With r2SCAN, we obtain for silver indium sulfide (#166) a volume of 20 Å³/atom. When it is measured, the volume is 19.76 Å³/atom (diffraction).
Calculations on ordered SrTi0.5Hf0.5O3 (#123) with PBE yield a volume of 13 Å³/atom.
Calculations on intermetallic Au4InAg (#146) with PBEsol yield a volume of 18 Å³/atom.
With PBE, we obtain for B3Al2As5 (#5) a volume of 17 Å³/atom.
With PBE, we obtain for MnCuSb (F-43m) (remark: not the ground state) a volume of 19 Å³/atom.
With MACE-MPA-0 (machine-learned potential), we obtain for Cu2OSe (#156) a volume of 15 Å³/atom.
Calculations on cubic Laves phase PbAu2 with revPBE yield a volume of 23 Å³/atom. When PbAu2 (Fd-3m) is measured, the volume is 20.75 Å³/atom (diffraction).
With PBE, we obtain for ordered Mg0.5Zn0.5Te (#1) (Cm atomic arrangement with 58% mixed pairs) a volume of 32 Å³/atom.
Calculations on In2GaAs3 (indium gallium arsenide) (#44) with PET-MAD-S 1.6 (machine-learned potential) yield a volume of 26 Å³/atom.
With LDA, we obtain for cubic diamond (carbon) (-1.5% biaxial strain parallel to (001)) a volume of 5 Å³/atom. When unstrained C (Fd-3m) is measured, the volume is 5.67 Å³/atom (diffraction).
Calculations on ordered GaP0.5Sb0.5 (#115) with PBE yield a volume of 25 Å³/atom.
With PBE, we obtain for ordered CdSi0.5Ge0.5O3 (#146) a volume of 11 Å³/atom.
With r2SCAN, we obtain for TiW2NbSi4 (Pmm2) (+1% uniaxial strain along [010]) a volume of 15 Å³/atom.
With PBE, we obtain for Ti2Ir3Pt3B2 (titanium iridium platinum boride) (#99) (P = 3 GPa) a volume of 14 Å³/atom.
With PET-OMat-S (machine-learned potential), we obtain for Mn4GeS8 (#216) a volume of 16 Å³/atom.
With PBE, we obtain for Ti2GeO6 (#5) a volume of 18 Å³/atom.
Calculations on CuAg3Cl2Br2 (#166) with PBE yield a volume of 22 Å³/atom.
Calculations on Cd4SiS6 (#9) with SevenNet-l3i5 (machine-learned potential) yield a volume of 24 Å³/atom. Experiment gives Cd4SiS6 (Cc) a volume of 22.78 Å³/atom (diffraction).
Calculations on SbGa2AlN4 (#111) with PBEsol yield a volume of 13 Å³/atom.
With SevenNet-0 (machine-learned potential), we obtain for CsInPb2F6 (R3) a volume of 23 Å³/atom.
Calculations on In7P6As (#8) with r2SCAN+D3(BJ)-ATM yield a volume of 26 Å³/atom.
Calculations on Mg3Zn2O5 (I4/mmm) with revTPSS yield a volume of 10 Å³/atom.
With MACE-MPA-0 (machine-learned potential), we obtain for CaFeO2 (P4/mmm) a volume of 13 Å³/atom. As measured, CaFeO2 (P4/mmm) has a volume of 12.69 Å³/atom (diffraction).
With r2SCAN, we obtain for PtPdTe4 (platinum palladium telluride) (#14) (uniaxial strain ε = +1.2% along [001]) a volume of 25 Å³/atom.